Computed values

HfZr$_{2}$TiTe$_{8}$ (P2/m), 2D form, 1L by HSE06+D3(BJ) (remark: doubtful) → density of states within about 0.2 eV of the Fermi energy 0.171 states/eV per atom
(101) Pt$_{3}$Cu$_{4}$ surface (I4/mmm), 8.2 Å thick layer by optB88-vdW → density of states within about 0.2 eV of the Fermi energy 0.711 states/eV per atom
(110) WN surface (Pm-3m), 9.6 Å thick layer by r²SCAN+SOC → density of states within about 0.2 eV of the Fermi energy 0.410 states/eV per atom
(010) Y$_{3}$BiTe$_{2}$ surface (C2/m), 13.0 Å thick layer by HSE06 → density of states within about 0.2 eV of the Fermi energy 0.543 states/eV per atom
(110) Ti$_{2}$Pd$_{3}$ surface (Cmcm), 17.8 Å thick layer by vdW-DF3-opt1 → density of states within about 0.2 eV of the Fermi energy 0.892 states/eV per atom
(11-20) LaPt$_{2}$PdSi$_{2}$ surface (P-3m1), 10.5 Å thick layer by PBEsol → density of states within about 0.2 eV of the Fermi energy 0.491 states/eV per atom
Zr2TiAl3 (P63/mmc), (10-10) surface, 9.3 Å film by HSE03 → density of states within about 0.2 eV of the Fermi energy 0.804 states/eV per atom
(110) InSn surface (I4$_{1}$/amd), 8.6 Å thick layer by r²SCAN (remark: doubtful) → density of states within about 0.2 eV of the Fermi energy 0.471 states/eV per atom
Au8AgIn2 (Immm), (001) surface, 17.7 Å film by r²SCAN → density of states within about 0.2 eV of the Fermi energy 0.311 states/eV per atom
(101) CuInSn surface (P4$_{2}$/mmc), 14.6 Å thick layer by r²SCAN (remark: doubtful) → density of states within about 0.2 eV of the Fermi energy 0.353 states/eV per atom
(100) YZrBi surface (I4/mmm), 4.3 Å thick layer by HSE06 → density of states within about 0.2 eV of the Fermi energy 1.024 states/eV per atom
(11-20) Pd$_{2}$Te$_{3}$ surface (R-3m), 4.0 Å thick layer by optB88-vdW → density of states within about 0.2 eV of the Fermi energy 0.393 states/eV per atom
PrAlGe (I4$_{1}$md) by HSE06 → density of states within about 0.2 eV of the Fermi energy 0.107 states/eV per atom, spin polarization near E$_{F}$ 22.93 %, maximum local spin moment 2.004 Bohr magnetons; vs observed: ordered moment = 2.29 μB (for Pr, at 1.6 K, by neutron diffraction, on a powder)
MgZrSb, (100) film, about 11 Å thick (on the ordered crystal's own axes) by r²SCAN → density of states within about 0.2 eV of the Fermi energy 0.420 states/eV per atom
(0001) VRh$_{3}$ surface (P6$_{3}$/mmc), 10.7 Å thick layer by PBEsol → density of states within about 0.2 eV of the Fermi energy 1.097 states/eV per atom
(111) Mn$_{3}$Ir surface (Pm-3m), 6.2 Å thick layer by PBEsol+SOC (remark: doubtful) → density of states within about 0.2 eV of the Fermi energy 1.047 states/eV per atom, maximum magnitude of the site-projected orbital moment 0.043 Bohr magnetons
(10-10) Ta$_{2}$Mo surface (P-3m1), 11.9 Å thick layer by HSE06 → density of states within about 0.2 eV of the Fermi energy 0.723 states/eV per atom
CaMnAsH (P4/nmm), (100) surface, 3.8 Å film by mBEEF → density of states within about 0.2 eV of the Fermi energy 0.249 states/eV per atom, spin polarization near E$_{F}$ 46.12 %, maximum local spin moment 3.445 Bohr magnetons
Y$_{6}$Ru$_{5}$Ag, (001) slab, parent-cubic {110} orientation, thickness of about 7 Å, with replacement of the outermost ruthenium by iron by r²SCAN → density of states within about 0.2 eV of the Fermi energy 0.877 states/eV per atom, spin polarization near E$_{F}$ -34.41 %, maximum local spin moment 2.758 Bohr magnetons
(10-11) Ag$_{5}$Cu$_{4}$ surface (P-3m1), 9.5 Å thick layer by GAM → density of states within about 0.2 eV of the Fermi energy 0.283 states/eV per atom
(110) Sr$_{4}$Ag surface (Fdd2), 10.4 Å thick layer by MS-PBEl → density of states within about 0.2 eV of the Fermi energy 0.978 states/eV per atom
(100) TaMoO$_{4}$ surface (Cmmm), 10.4 Å thick layer by r²SCAN → density of states within about 0.2 eV of the Fermi energy 0.453 states/eV per atom
(110) Nb$_{5}$Te$_{4}$ surface (I4/m), 21.8 Å thick layer by HSEsol → density of states within about 0.2 eV of the Fermi energy 0.423 states/eV per atom
(11-20) TiPdGe surface (P6$_{3}$mc), 8.4 Å thick layer by WC → density of states within about 0.2 eV of the Fermi energy 0.727 states/eV per atom